| Compound | Symmetry | Case | Functional | Remark | Result | expt. |
|---|---|---|---|---|---|---|
| AgMg2Ni | Fm-3m, no. 225 | - | r²SCAN | without LO-TO splitting | ω_max(Γ) 284 cm-1 | - |
| ZrTi5Zn2In4 | I4mm | - | PET-OMat-S (machine-learned potential) | - | bulk modulus B 95 GPa | - |
| CHf2N2Ti6Zr | Cm, no. 8 | - | GGA-PBEsol | - | average volume per atom 15 Å3/atom | - |
| CdMg4O6Zn | Pm, no. 6 | - | GGA-PBEsol | - | ε(0) 6 | - |
| AlNi2Pd | P4/mmm, no. 123 | - | r²SCAN | - | D(E) averaged from about 0.2 eV below to about 0.2 eV above E_F 0.607 states/eV per atom; average electron speed at the Fermi level 3.235 10⁵ m/s; spin polarization near the Fermi level -65.17 %; max. atomic spin moment m_s 0.448 μ_B | - |
| Al2MoRh3 | P4/mmm, no. 123 | - | r²SCAN | without LO-TO splitting | ω_max(Γ) 391 cm-1 | - |
| HfV2CN2 | I4mm | - | r²SCAN | - | ρλ along the c-axis 144.5 10⁻¹⁶ Ω m² | - |
| Ba2AsCl | R-3m | on the lattice of Ba2PCl | GGA-PBEsol | - | nearest-neighbor distance averaged over all atoms 3.203 Å; average As-site bond length (6 nearest neighbors) 3.167 Å | - |
| SrCaC4N4S4 | C2 | - | GGA-PBEsol | - | lowest zone-centre optic mode frequency (negative when imaginary) 50.52 cm-1; ε_∞ (isotropic average) 3.735; long-wavelength index of refraction (isotropic average) 1.933 | - |
| AlCNSi | P3m1, no. 156 | (0001)-plane biaxial strain: +1.2% | GGA-PBEsol | - | E(ε) − E(0) 4.731 meV/atom; mean in-plane stress (negative in compression) 6.034 GPa | - |
| alpha-tantalum | - | -1.2% axial strain in the [111] direction | HSE | - | average volume per atom 18 Å3/atom | unstrained Ta (Im-3m): volume 18.06 Å³/atom (diffraction) |
| CaPtNiGa2 | I-4m2 | - | HSE | - | average volume per atom 18 Å3/atom | - |
| LaMo2N6Y | Pm, no. 6 | uniaxially strained by +2.4% along [001], zero transverse strain | r²SCAN | - | E(ε) − E(0) 4.547 meV/atom; uniaxial stress (+ tensile, − compressive) 3.710 GPa | - |
| AuKPRb | P21/m, no. 11 | - | PBEsol+D3(BJ) | - | electron band mass 0.23 mₑ | - |
| gallium phosphate | I-4, no. 82 | +1% axial strain in the [110] direction | GGA-PBEsol | - | computed energy band gap 4.8 eV | unstrained GaPO4 (P3121): band gap 7.1 eV |
| CaIn5Zn | P4/mmm, no. 123 | - | MS1 | - | D(E) averaged from about 0.2 eV below to about 0.2 eV above E_F 0.381 states/eV per atom | - |
| Cl6InKRb2 | R-3, no. 148 | - | r2SCAN+D3(BJ) | doubtful: it includes the strain energy of another functional's geometry | heat of formation -2.0 eV atom⁻¹ | - |
| Mg5O6Zn | P-3m1, no. 164 | under 10 GPa | DSH | - | computed energy band gap 7.6 eV | - |
| ordered BeS0.5Te0.5 | I-42d, no. 122 | - | mBJ | - | harmonic mean of the directional hole effective masses 0.674 mₑ | - |
| CoRh3Sn8 | P422 | - | optB86b-vdW | doubtful: it includes the strain energy of another functional's geometry | heat of formation -0.3 eV atom⁻¹ | - |
| hafnium germanate | Cmmm, no. 65 | under 5 GPa | LDA | - | computed E_g^dir 1.643 eV | - |
| Ba2Pd | I4/mmm | - | HSE | - | heat of formation -0.4 eV atom⁻¹ | - |
| O6SSnSr | P312, no. 149 | - | PBE0-1/3 | - | computed E_g^dir 6.655 eV; modulus of rigidity (Hill average) 58.05 GPa; E_VRH 150.4 GPa; c11 287.1 GPa; c12 140.7 GPa; c13 55.01 GPa | - |
| Al4Mo | R-3m, no. 166 | - | optB88-vdW | - | D(E) averaged from about 0.2 eV below to about 0.2 eV above E_F 0.454 states/eV per atom | - |
| As2CaRb2Sr | P-4m2, no. 115 | - | r²SCAN | - | computed energy band gap 1.5 eV | - |
| Zn2RhCu | P4mm | - | WC | - | computed energy band gap 0.0 eV | - |
| At6H3LaSc2 | Cm, no. 8 | - | HSE06+D3(BJ) | - | bulk modulus B 34 GPa | - |
| PtTa5 | Cmmm, no. 65 | - | MACE-MPA-0 (machine-learned potential) | - | lowest zone-centre optic mode frequency (negative when imaginary) 90.21 cm-1 | - |
| AlScZn4 | F-43m, no. 216 | - | HSE | without LO-TO splitting | ω_max(Γ) 267 cm-1 | - |
| cubic lead titanate | - | - | LDA | - | average volume per atom 12 Å3/atom | PbTiO3 (P4mm): volume 12.67 Å³/atom (158 K, diffraction) |
| TiGeSi2O8 | Immm | +0.8% biaxial strain in the (001) plane | r2SCAN+D3(BJ) | - | average volume per atom 9 Å3/atom | - |
| ordered PtS1.5Te0.5 | P3m1, no. 156 | - | r2SCAN+D3(BJ) | - | lattice parameter a 3.669 Å; lattice constant c 10.30 Å; mass per unit volume 8.489 g cm⁻³; nearest-neighbor distance averaged over all atoms 2.458 Å | - |